Calculated properties

rhombohedral MgCNi3 (R-3m, No. 166) by PBEsol (remark: doubtful) => density of states within about 0.4 eV of the Fermi level 0.685 states/eV per atom
TaPtS4, 2D slab by r²SCAN (remark: doubtful) => density of states within about 0.4 eV of the Fermi level 0.445 states/eV per atom
rhombohedral GaAlNAs (R3m, No. 160) by PBE+D3 => density of states within about 0.4 eV of the Fermi level 0.156 states/eV per atom
trigonal Ti2NbCN2 (P3m1, No. 156) by revTPSS => density of states within about 0.4 eV of the Fermi level 0.395 states/eV per atom
ScCoSi (Pnma) by PBEsol => density of states within about 0.4 eV of the Fermi level 0.538 states/eV per atom
rhombohedral Ir6Pt (R-3m, No. 166), indium substituting for iridium (InIr) (site 1 of 3), dopant: In, 16.7% by LAK => density of states within about 0.4 eV of the Fermi level 0.941 states/eV per atom
WMoGe2Si2 (Cm) by r²SCAN => density of states within about 0.4 eV of the Fermi level 0.153 states/eV per atom
tetragonal vanadyl molybdate (P4/n, No. 85) by PBEsol => density of states within about 0.4 eV of the Fermi level 0.236 states/eV per atom, spin polarisation near the Fermi level 24.54 %, largest spin moment on one atom 0.552 μB [observed: ordered moment 0.41 μB (for V, 2 K, neutron powder diffraction)]
tetragonal CePd2Si2 (I4/mmm, No. 139), gallium substituting for silicon (GaSi), doped at 1 in 10, biaxially strained by -1.6% in the (001) plane by RPBE => density of states within about 0.4 eV of the Fermi level 1.588 states/eV per atom, spin polarisation near the Fermi level 22.64 %, largest spin moment on one atom 0.310 μB
orthorhombic Fe3Co2Ni7 (Pmm2, No. 25) by PBEsol => density of states within about 0.4 eV of the Fermi level 0.837 states/eV per atom, spin polarisation near the Fermi level -50.78 %, largest spin moment on one atom 2.821 μB
LiInTa2N4 (F222) by PBE => density of states within about 0.4 eV of the Fermi level 0.271 states/eV per atom
silicon-II, neutral silicon vacancy (VSi), supercell of 32 atoms by GFN1-xTB (tight binding) (remark: doubtful: the k-mesh, or the interpolation on it, may be too coarse) => density of states within about 0.4 eV of the Fermi level 0.523 states/eV per atom
monoclinic FeNi3B4 (Pm, No. 6), neutral oxygen interstitial defect (O_i), supercell of 32 atoms by PBEsol => density of states within about 0.4 eV of the Fermi level 0.410 states/eV per atom, spin polarisation near the Fermi level -2.11 %, net spin moment of the cell 0.731 μB, largest spin moment on one atom 0.373 μB
HfZr2TaS8, 2D slab by PBE => density of states within about 0.4 eV of the Fermi level 0.291 states/eV per atom
monoclinic ordered Au2PbP1.5Sb0.5 (Cm, No. 8) by RPBE => density of states within about 0.4 eV of the Fermi level 0.340 states/eV per atom
rhombohedral Ag3PdZn4 (R-3m, No. 166) by PBEsol => density of states within about 0.4 eV of the Fermi level 0.268 states/eV per atom, energy of mixing from AgZn and PdZn in the R-3m structure -10.63 meV/atom
trigonal Ag2AuSn (P3m1, No. 156), cadmium substituting for silver (CdAg) (next to 9 Ag and 3 Sn), dopant: Cd, 5.56% by LDA => density of states within about 0.4 eV of the Fermi level 0.332 states/eV per atom
orthorhombic TaMoS4 (Pmmn, No. 59) by PBE+D3(BJ) (remark: doubtful) => density of states within about 0.4 eV of the Fermi level 0.423 states/eV per atom
cubic iron (Fm-3m, No. 225) by rSCAN (remark: doubtful) => density of states within about 0.4 eV of the Fermi level 1.597 states/eV per atom
YCI, neutral Y-on-I antisite in a sheet, 24-atom cell by PBEsol => density of states within about 0.4 eV of the Fermi level 0.387 states/eV per atom
AgO (P42/mmc), neutral H interstitial, 32-atom cell by PBEsol => density of states within about 0.4 eV of the Fermi level 0.473 states/eV per atom
trigonal Ti4Al2CN (P-3m1, No. 164) by r²SCAN => density of states within about 0.4 eV of the Fermi level 0.412 states/eV per atom
orthorhombic MnCoB (Fmmm, No. 69) by PBE => density of states within about 0.4 eV of the Fermi level 0.910 states/eV per atom, spin polarisation near the Fermi level 2.08 %, largest spin moment on one atom 1.157 μB
monoclinic Hf3Zr3CN5 (Cm, No. 8) by MS2 => density of states within about 0.4 eV of the Fermi level 0.253 states/eV per atom